## Al₃Ga₄As₆Sb [I4̄m2]
PBE+D3 results
computed band gap: 0.61 eV

## Ti2SnSiO8 [Pmmm]
hybrid DFT (HSE06) results
computed band gap: 2.90 eV

## MoWS₄ [R3m], -0.75% uniaxial strain along [1-100]
PBE+D3(BJ) results
computed band gap: 0.83 eV
lab value: Mo0.5W0.5S2 (R3m): band gap 2.2 eV (nanostructure, 1 layer, 295 K, scanning tunnelling spectroscopy)

## TiSiC₂ [P3m1], +1.6% biaxial strain in the (11-20) plane, other dimensions held
revPBE results
remark: doubtful: the k-points may have missed a band edge, or a crossing of bands
computed band gap: 1.13 eV

## GaIn₃As₄ [Cm]
PW91 results
computed band gap: 0.00 eV
lab value: GaIn3As4 (alloy, F-43m): band gap 0.57 eV (13 K, photoluminescence)

## TiSnPb₂O₆ [P4mm]
DFT (PBEsol) results
computed band gap: 2.22 eV

## Ga₂In₂SeTe₃ [Fmm2], -2.25% biaxial strain in the (001) plane
HSEsol results
remark: doubtful: the step to a band edge, which was taken from another method's bands, may not hold here
computed band gap: 0.00 eV

## TlAgI₂ [I4/mcm], +1% biaxial strain in the (001) plane
HSE06@PBE results
computed band gap: 1.79 eV